DFT results

According to r²SCAN+U, tetragonal LiMnO2 in I4_1/a has an E_f of -2.14 eV per atom. When LiMnO2 (Pmmn) is measured, the formation enthalpy is -839.4 kJ/mol, or -2.175 eV/atom (powder, 300 K).
According to r²SCAN, orthorhombic Zr3In in Cmcm has a bulk modulus K of 91 GPa.
At the r²SCAN level, interstitial He in Sr2CaFeSi4O12 in C2 shows a net spin moment change of the simulation cell after inserting one helium atom of 0.00 Bohr magnetons.
According to r²SCAN+rVV10, monoclinic TlSc3S5 in C2/m has a modulus of elasticity in shear of 29 GPa and a Young modulus of 73 GPa.
At the r²SCAN level, orthorhombic Re3Ni2Ir(1 0 2) surface in Pmma (without spin polarization) shows a γ_surf of 3.11 J/m2.
According to r²SCAN, Ti20SbS36 in P-3m1 has a total magnetic moment per atom of 0.00 Bohr magnetons per atom.
At the r²SCAN level, monoclinic Ag2BiCu4O8 in P2/m shows a modulus of elasticity in shear of 22 GPa and a Young modulus of 60 GPa.
At the r²SCAN+rVV10 level, monoclinic ordered IrTe1.5Se1.5 in P2_1 shows a D_calc of 9.13 g/cm3, an energy relative to the most stable decomposition products of -12 meV per atom and an E_coh of 4.14 eV per atom.
At the r²SCAN+rVV10 level, rhombohedral KSc4Zr4Nb2C9F2 in R-3m shows a surface area fraction of the dominant form on the equilibrium crystal shape of 66 %, an elongation ratio of the Wulff shape of 1, an equilibrium morphology sphericity of 0.60 and a formation energy E_f of 5 nm NPs of -1.133 eV per atom.
According to r²SCAN, cubic Co3NiBe4 in Im-3m (remark: the magnetic order is undecided) has a total magnetic moment per atom of 0.00 Bohr magnetons per atom.
At the r²SCAN level, monoclinic Nb4Co3NiSn4H in Cm (without spin polarization) shows an E_f of -0.18 eV per atom.
At the r²SCAN level, rhombohedral Ta3Au(10-11) surface in R-3m shows a γ_surf of 2.25 J/m2.